First-principles data

Compound  Space group  Case  experiment  Method  Result
Hf1 Pd1 Si1  Pnma, #62  -  -  r²SCAN  shear modulus 101 GPa; tensile modulus 256 GPa
rock salt CdS  Fm-3m, #225  -  CdS (F-43m): volume 24.81 Å³/atom (diffraction)  r2SCAN+rVV10  volume 20.0 A^3/atom
Ge1 O5 W1  P-1, #2  -  -  r2SCAN+rVV10  theoretical smallest direct gap 3.32 eV
N2 Ta1 Ti2  Cmce, #64  -  -  PET-MAD, harmonic, on a structure that the potential relaxed and DFT didn't  wavenumber of the lowest-lying q = 0 optical phonon computed with an ML potential (negative for an unstable mode) 28 1/cm; maximum phonon frequency at Γ from a machine-learned interatomic potential (no NAC) 615 1/cm; lowest cell-doubling zone-boundary phonon frequency (MLIP, imaginary modes shown as negative) 17 1/cm; largest imaginary phonon frequency from a machine-learning potential (given as negative, 0 if none) 0 1/cm; maximum phonon frequency (machine-learning potential) 621 1/cm; MLIP-predicted mean phonon wavenumber 349 1/cm
LiF  P42/mnm  -  LiF (Fm-3m): cohesive energy 850 kJ/mol; LiF (cubic, Fm-3m): density 2.64 g/cm³ (298 K)  r²SCAN  ρ_calc 2.10 g/cc; cohesive energy 4.36 eV per atom
Bi2 Fe1 O6 Pd1  P-1, #2  -  -  r2SCAN+U+rVV10  volume 14.6 A^3/atom
SrReO3  Cmc21  -  -  r²SCAN  volume 12.7 A^3/atom
Mo1 O1 S3 Sr2  P21, #4  -  -  r²SCAN  magnetic moment per atom 0.00 μB per atom
BaPtS3  Pnma  -  -  r²SCAN  ρ_calc 6.29 g/cc; energy above the convex hull of competing phases 39 meV atom⁻¹; cohesive energy 4.52 eV per atom
Co3 V5 Y1  I4/mmm, #139  -  -  r²SCAN  volume 14.2 A^3/atom
RuOs3O8  Immm  -  -  r²SCAN  E_form -1.10 eV per atom
CoGeS3  C2221  -  -  r²SCAN  volume 21.1 A^3/atom
Cs1 F22 Fe3 Ti3  P1, #1  -  -  r2SCAN+U  E_form -3.17 eV per atom
La1 Nb1 Se4  C2/c, #15  -  -  r2SCAN+rVV10  volume 26.5 A^3/atom
Al1 O5 W1  P-421m, #113  -  -  r2SCAN+rVV10  volume 11.4 A^3/atom
Ge2 Mo1 O7  C2, #5  -  -  AFQMC on cohesion (against r2SCAN)  AFQMC correction to E_coh -0.02 eV per atom
Cd1 Po1  Pnnm, #58  -  Cd1 Po1 (F-43m): volume 37.01 Å³/atom (diffraction)  r²SCAN  volume 37.6 A^3/atom
Se5 Sn1 W1  P1, #1  -  -  r2SCAN+rVV10  volume 24.8 A^3/atom
MnP-type FeAs  -  (011) surface plane  -  r²SCAN  surface energy per unit area 1.09 J/m^2
N5 W1 Y3  P-43m, #215  -  -  r²SCAN  ρ_calc 6.32 g/cc; energy above the convex hull of competing phases 179 meV atom⁻¹; cohesive energy 6.29 eV per atom
SrIr5Ge3  Pnma  -  -  r²SCAN  volume 16.5 A^3/atom
Fe21Ga7O40  C2  -  -  r2SCAN+U  E_form -1.78 eV per atom
Hf3 Sb4 Ta1  R3, #146  -  -  r²SCAN  incompressibility 126 GPa
Nb1 Sb1 Se4  C2/c, #15  -  -  r2SCAN+rVV10  E_form -0.59 eV per atom